Calculations on cubic perovskite yttrium monoaluminate (P = 15 GPa) with GGA-PBEsol yield a lattice parameter along the a axis of 3.597 Å, a density ρ of 5.846 g cm⁻³, a mean NN distance of 1.948 Å, a minimum distance from O to its nearest neighbors of 1.799 Å, a longest O–neighbour distance in the first coordination sphere of 1.799 Å and a volume change of -5.941 %. As measured, YAlO3 (orthorhombic, Pnma) has a density of 5.35 g/cm³ (single crystal, undoped).

Calculations on Ga3AlP2As2 (Pm) (-1.6% biaxial strain in the (001) plane) with GGA-PBE yield a longest P–neighbour distance in the first coordination sphere of 2.381 Å and a strain along the (001) plane normal of 0.903 %.

With r²SCAN, we obtain for TaNbC2 (P-6) (cell parameters taken from TaNbN2) a N(E) within ~0.4 eV of EF of 0.522 states/eV per atom.

With SevenNet-l3i5+D3(BJ) (machine-learned potential), we obtain for Cd5HgSe6 (Cm) (+2.4% axial strain in the [100] direction) a volume per atom of 29.1 Å3/atom.

With GGA-PBE, we obtain for fluorite-type cobalt disilicide (Fm-3m) (+3% axial strain in the [110] direction) a N(E) within ~0.2 eV of EF of 0.363 states/eV per atom, an avg. Fermi velocity vF of 7.057 10⁵ m/s, an E_strained − E_unstrained of 6.499 meV/atom and a longitudinal stress in uniaxial tension (+) or compression (−) of 5.955 GPa.

With r2SCAN+D4, we obtain for InGa3Se2S2 (P3m1) (+3% axial strain in the [1-100] direction) an E_strained − E_unstrained of 5.958 meV/atom and a longitudinal stress in uniaxial tension (+) or compression (−) of 2.591 GPa.

Calculations on an ultrathin sheet of GeSb2Se4 with rev-vdW-DF2 yield a lattice parameter along the a axis of 3.991 Å, a mean NN distance of 2.785 Å, a distance between the outermost atomic planes of 10.53 Å, a minimum distance from Se to its nearest neighbors of 2.638 Å and a longest Se–neighbour distance in the first coordination sphere of 3.002 Å.

Calculations on Ge4SSe2Te (Pm) (Pm order with 67% unlike pairs) with PBE+D2 yield a calculated energy gap of 0.58 eV.

Calculations on GeSi3 (P-4m2) ((100) in-plane biaxial strain of -3%) with GGA-PBEsol (remark: without LO-TO splitting) yield a highest phonon wavenumber at q = 0 (without LO–TO splitting) of 511 cm^-1. In experiments on Si0.75Ge0.25 (diamond-type random alloy, Fd-3m), the highest zone-centre phonon is 502 cm⁻¹ (film, 300 K, Raman scattering).

Calculations on TiMoRu6 (P-6m2) ((11-20) in-plane biaxial strain of -1.6%) with GGA-PBEsol yield a N(E) within ~0.2 eV of EF of 1.172 states/eV per atom, an E_strained − E_unstrained of 10.95 meV/atom and a direction-averaged in-plane stress σip (positive for tension) of -7.830 GPa.

With HSE, we obtain for NaFeN (P6_3mc) ((10-10) in-plane biaxial strain of +1%) a calculated energy gap of 1.02 eV.

With vdW-DF-C09, we obtain for CoNbSe4 (P-6m2) a volume per atom of 19.5 Å3/atom.

Calculations on TiNb3CN3 (P4/mmm) ((001) in-plane biaxial strain of -1%) with r²SCAN (remark: doubtful: the k-mesh, or the interpolation on it, may be too coarse) yield a N(E) within ~0.2 eV of EF of 0.454 states/eV per atom.

Calculations on NbS2Cl2 (C2/m) with GW (G₀W₀@PBEsol) yield a calculated direct gap Eg,dir of 2.457 eV.

Calculations on TaW2Mo3C6 (P3m1) (+1.5% biaxial strain in the (0001) plane, other dimensions held) with r²SCAN yield a N(E) within ~0.4 eV of EF of 0.280 states/eV per atom and a direction-averaged in-plane stress σip (positive for tension) of 12.13 GPa.

With EAM (force field), we obtain for Co2AgCu (R3m) (+2% (0001) biaxial strain, out-of-plane dimension fixed) an E_strained − E_unstrained of 9.818 meV/atom and a direction-averaged in-plane stress σip (positive for tension) of 5.776 GPa.